the aqueous cleavage of the Si-N bond of Si(NH2)2F-NHSiH3 (a cluster model of silicon nitride) by water (helped by acetic acid), 3 further explicit waters, etchant at 1 mol/L, associative path; ωB97M-V/C-PCM//B3LYP-D4 (remark: this method missed its lab check); fourth transition-state free energy with respect to infinitely separated reactants (silicon–nitrogen bond cleavage, 25 °C) 5.9 kJ/mol; relative Gibbs energy of the post-reaction complex (25 °C, separated reactants as zero) -70.3 kJ/mol
amorphous InGaZnO4 surface at a coverage of 6.9 OH per nm², C atom (bonded to H and 2 O) of intact adsorbed HCOOH, 0.86 nm⁻² coverage; r2SCAN ΔSCF on r2SCAN+rVV10 geometries (remark: not checked against measurements; one small patch, and a learned potential made the glass; the surface is metastable, as it has a lower form; less sure, as electrons probably drifted into a level that the hole pulls down); ΔE_b(C 1s) relative to the C site with bonds to H and 2 O in an isolated HCOOH molecule -1.68 eV; final-state (screening) part of the C 1s shift (relative to C bonded to H and 2 O in gaseous HCOOH) -2.12 eV
W((CH3)3CN)(N(CH3)2) adsorbed on W(110); optB88-vdW//rev-vdW-DF2 (remark: the same calculation in rev-vdW-DF2 missed its lab check); formation energy relative to W(s), CH4(g), NH3(g) and H2(g) 2.07 eV
sapphire (Al2O3), hydrogen interstitial complexed with a germanium atom occupying an aluminum lattice site, lowest-energy configuration for each charge state; HSE06 (remark: not checked against measurements); P_min (q = 0), lowest principal value of the elastic dipole tensor P_ij (P > 0 for expansion) 0.8 eV; second-largest principal component of the elastic dipole tensor for charge state 0 (positive if the defect expands the lattice) 15.6 eV; largest principal value of the elastic dipole tensor in charge state 0 (positive for lattice expansion) 15.6 eV
first transition state in the aqueous cleavage of the Si-O bond of Si(OH)2F-OSi(OH)3 (a cluster model of SiO2) by HF with H3PO4, 3 further explicit waters, etchant at 1 mol/L, its parts already together, associative path; at this point: Si-F forms and H transfer; B3LYP-D4/C-PCM; distance between the central Si and the leaving O 1.623 Å; imaginary-mode frequency ν_i (magnitude) 226 1/cm; length of the forming Si–F bond 2.223 Å; entering group–reaction centre–leaving group angle 84 °
amorphous In-Ga-Zn oxide (In:Ga:Zn = 5:1:3), O atom (bonded to 2 In and 1 Zn; 3.80 Å from the defect) at an O vacancy holding two H (charge 0; as two H on metals; the missing O was bonded to 3 In and 1 Zn; nearest metals In at 1.9 Å, In at 2.5 Å, In at 2.5 Å, Zn at 2.6 Å and In at 3.6 Å); LAK on r2SCAN geometries (remark: such values missed their lab check; a learned potential made the glass); C_Q (e²qQ/h) of ¹⁷O 4.76 MHz
zinc-blende SiGe, cobalt atom occupying a silicon lattice site, ordered compound, not a random alloy, M_tot(q = 0) = 1 μB, M_tot(q = -1) = 2 μB; r²SCAN (remark: may be a broken-symmetry spin state; such values missed their lab check); emission linewidth at 0 K for electron capture by the 0 charge state 0.07 eV; 0 K emission peak width (FWHM) for capture of a VBM hole by the -1 charge state 0.05 eV
conversion of adsorbed Rh(C2H5)(PF3)2 and adsorbed hydrogen into adsorbed Rh(PF3)2 and adsorbed C2H6 on Al/Rh-terminated RhAl(110); rev-vdW-DF2; Rh-C separation at the saddle point for the dissociating bond 2.33 Å; d(C–H) at the transition state for the incipient bond 1.60 Å; ν_imag of the transition state (magnitude, slab frozen) 796 1/cm; net Bader charge of the adsorbate at the transition state -0.88 e; zero-point energy contribution to the forward activation barrier 0.00 eV
Al2Y (Fd-3m), Y substituting for Al and paired with an Al self-interstitial, minimum-energy arrangement from the configurations searched; RPBE + dilute-defect thermodynamics with r2SCAN vibrations (remark: not checked against measurements); log10 c_eq (per lattice site) at 400 °C, stoichiometric composition -29.6; log10 of the equilibrium defect concentration per lattice site at 400 °C with 0.2 at.% excess Al -34.9; log10 of the equilibrium defect concentration per lattice site at 400 °C with 0.2 at.% excess Y -24.0
porous organosilicate glass (SiCOH) with two methyl groups to three Si (modelled as Si27C18O45H54), reaction Si-CH3 + HF → Si-F + CH4 of one molecule with one Si-CH3 bond, at one 1.84 Å bond picked for a low transition state, with the attacked Si bonded to O at 1.62, O at 1.62, O at 1.63 and C at 1.84 Å, and the leaving C to H at 1.09, H at 1.10, H at 1.10 and Si at 1.84 Å at angles of 110°, 111° and 111° to the bond; r2SCAN+rVV10 (remark: this method missed its lab check on reaction energies; the glass is a bond-switching model); ΔE_r (free gas + empty glass → reacted glass + free gaseous byproduct, < 0 if favorable) -1.57 eV
amorphous In-Ga-Zn-O (In:Ga:Zn = 3:2:1), O atom (bonded to 3 In and 1 Zn; 3.70 Å from the defect) at interstitial H (charge -1; as H on metal; nearest metals Ga at 1.6 Å, In at 2.5 Å, In at 2.7 Å, Ga at 3.2 Å and Ga at 3.3 Å); r²SCAN (remark: not checked against measurements; a learned potential made the glass; usually not the lowest form at this charge; includes a lasting rearrangement of the glass; without the cell's charged background, about 0.2 eV higher per unit of positive charge; with the core hole its sign may differ); initial-state chemical shift of the O 1s binding energy from its mean in the defect-free film 0.44 eV; initial-state oxygen 1s core-electron binding energy minus that of the same atom without the defect 0.24 eV
a-SiO2 substrate with 4.1 Si-CH3 sites per square nanometre, reaction HfCl4 → HfCl3* + Cl*, 1.45 nm² of surface per supercell; optB88-vdW//r2SCAN+rVV10 (remark: r2SCAN+rVV10 missed its lab check on barriers; an unconfirmed saddle; may include the release of crowding strain; one patch of a glass that a learned potential made; the slab may have a lower form); activation barrier from the adsorbed state 1.84 eV; transition-state energy referenced to the reactants at infinite separation 0.85 eV
gaseous RhO2⁺, singlet, cation of: rhodium dioxide; ωB97X-D3(BJ); centre-to-ligand Rh–O distance 1.648 Å; θ_O-Rh-O 145 °
a-Al2O3/SnO(001), mean line of the regular Al atoms inside the amorphous Al2O3 in a stack; r2SCAN ΔSCF on HSE06+D3(BJ) geometries (remark: one small model of the interface); Al 2p XPS binding energy from the valence-band edge of SnO, calibrated with one measured peak 75.36 eV
amorphous In-Ga-Zn-O (In:Ga:Zn = 10:1:1), O atom (bonded to 3 In and 1 Zn; 3.55 Å from the defect) at interstitial H (charge -1; as a hydroxyl; nearest metals In at 2.6 Å, In at 2.6 Å, In at 2.6 Å, In at 2.7 Å and In at 3.4 Å); r²SCAN (remark: such values missed their lab check; a learned potential made the glass; it may ionize in a larger cell; metals trap two of the electrons, and in HSE06 such forms are almost never as stable as charge +1); C_Q (e²qQ/h) of ¹⁷O -1.15 MHz; quadrupolar asymmetry parameter η_Q 0.77
LuRhGe (Pnma), axes b < a < c; r²SCAN; a-axis length 6.752 Å; cell length b 4.219 Å; length of lattice vector c 7.492 Å [measured: a = 6.736, b = 4.216, c = 7.493 Å (diffraction, on the paper's own axes)]